First-principles data

formula, symmetry, functional, computed band gap [eV], experimental value
Ca2ZnBi2, P21/c, r2SCAN+rVV10, 0.40, -
monoclinic Cu₄Pd₂Y₃, "C2/m, no. 12", r2SCAN, 0.00, -
trigonal LaTe₃Y₂, "P-3m1, no. 164", r2SCAN+rVV10, 0.00, -
rhombohedral As₂Te₃, -, HSE06, 0.52, "As2Te3 (monoclinic, C2/m): band gap = 1.0 eV (0 K)"
rhombohedral B₁₂BrH₁₂K₃, "R-3m, no. 166", r2SCAN, 5.50, -
hexagonal EuInPd, "P-62m, no. 189", r2SCAN, 0.00, "EuInPd (Pnma): band gap = 0 eV (metallic, no gap)"
tetragonal BeGeS₄Tl₂, "I-4, no. 82", r2SCAN, 2.20, -
Na2CoAuO4, Amm2, r2SCAN+U, 2.14, -
rhombohedral Ca₂NiO₆Ti, "R-3, no. 148", HSE06, 2.06, -
monoclinic Ca₅MnP₄, "Cm, no. 8", r2SCAN, 1.53, -
YCrUO6, P-31c, HSE06, 3.26, -
tetragonal AsB₂P, "I-42d, no. 122", HSE06, 1.86, -